Li7AgCo8C32O32 (R3m, rhombohedral) by HSE06 -> calculated bandgap 4.68 eV
Na14Li (I4/m, tetragonal) by r²SCAN -> bulk modulus B0 8 GPa
Sc3Zr4MoN8 (I4/mmm) by r²SCAN -> formation energy per atom -1.87 eV per atom
Fe2O3 (C2/m, monoclinic) by r²SCAN+U -> calculated minimum vertical gap between the valence and conduction bands 2.31 eV [experiment: Fe2O3 (corundum, R-3c): smallest direct gap = 2.58 eV (photoelectrochemical spectral response)]
KLa5C2Cl10 (P21/c, monoclinic) by r²SCAN+rVV10 -> bulk modulus B0 40 GPa
ScZr4N (C2/c), no spin by r²SCAN -> formation energy per atom -0.67 eV per atom
CaAg (Cmcm, orthorhombic) by r²SCAN -> volume per atom 26.8 Å³/atom [experiment: volume = 27.05 Å³/atom (diffraction)]
γ-Ni2SiO4, (100) slab by r²SCAN+U+rVV10 -> ionization energy (IE) calculated with a semilocal XC functional 7.42 eV, semi-local DFT electron affinity (EA) 3.73 eV
AgAl3AsPS2 (Pmc21) by derived from a search for surface states (r²SCAN) -> surface-to-bulk band gap ratio (semilocal DFT) 98 %
Co3Ni4Al4Si14 (R-3m, rhombohedral) by r²SCAN -> magnetic moment per atom 0.00 μ_B/atom
Ta4Pt5Ge5 (I-4, tetragonal), (110) slab by r²SCAN -> ionization potential (IP) 4.75 eV
NaBiS2 (C2/m, monoclinic) by HSE06 with spin-orbit coupling -> calculated bandgap 0.63 eV [experiment: NaBiS2 (alloy, Fm-3m): band gap = 1.4 eV (nanostructure, optical absorption)]
Lu2ReRu3 (P63/mmc), (10-10) surface by r²SCAN -> vacuum work function 3.46 eV
FeCo3Ga4 (Im-3m, cubic), (111) slab by r²SCAN -> surface energy per unit area 1.90 J/m^2
MnTi3O7 (P-1) by HSE06 -> calculated bandgap 2.57 eV
AgCuI2 (I-42d, tetragonal) by r²SCAN -> calculated minimum vertical gap between the valence and conduction bands 1.47 eV
Fe2Mo3O12 (Ia-3d, cubic), (100) slab by the study of adsorption in HSE06+D4 (starting from r²SCAN's structures) -> HSE06-D4 adsorption energy of OH 2.00 eV
PbBiCu3O4 (P2/c, monoclinic) by HSE06 -> magnetic moment per atom 0.00 μ_B/atom
CsIr2Si2 (I4/mmm), (001) surface by r²SCAN+rVV10 -> vacuum work function 1.17 eV
SrHf(BO3)2 (R-3) by r²SCAN's bands and phonons, by Fröhlich's formula -> Fröhlich coupling constant α of the more strongly coupled carrier (r2SCAN phonons) 5.0
Bi3NiGe2Sb3O18 (P321, trigonal) by HSE06 -> calculated bandgap 2.06 eV
Hf6Ge4Si4SbTe (Pmm2, orthorhombic) by r²SCAN -> magnetic moment per atom 0.00 μ_B/atom
Na2Tl4Sr9O12 (C2/m, monoclinic) by r²SCAN+rVV10 -> density 6.21 g/cm3, cohesion energy 4.70 eV per atom
MgPH (Pnma, orthorhombic) by HSE06 -> magnetic moment per atom 0.00 μ_B/atom
RbInGa2F8 (Pmmn, orthorhombic) by derived from HSE06, and from the study of self-trapping (r²SCAN+rVV10, with the carrier's self-interaction removed), with any spin-orbit correction -> calculated separation of the self-trapped hole level from the CBM (any SOC correction included in the gap) 1.81 eV
Ba2PdHO2 (Immm, orthorhombic) by r²SCAN+rVV10 -> shear elastic modulus 43 GPa, E 111 GPa
GeSi4As (R-3m) by r²SCAN+D4 -> volume per atom 21.3 Å³/atom
Ta2MnAl3 (P63/mmc, hexagonal) by r²SCAN, from the Fermi surface -> average plasma frequency 2.23 eV
WMo2C3 (P-6m2, hexagonal) by r²SCAN -> shear elastic modulus 267 GPa, E 649 GPa
Hg3Cd8RuTe8Se4 (Cm) by r²SCAN+rVV10 (remark: the magnetic order is undecided) -> magnetic moment per atom 0.17 μ_B/atom
LaSCl (F-43m) by r²SCAN+rVV10 -> magnetic moment per atom 0.00 μ_B/atom
Ta8N13 (Pm, monoclinic) by r²SCAN -> volume per atom 12.9 Å³/atom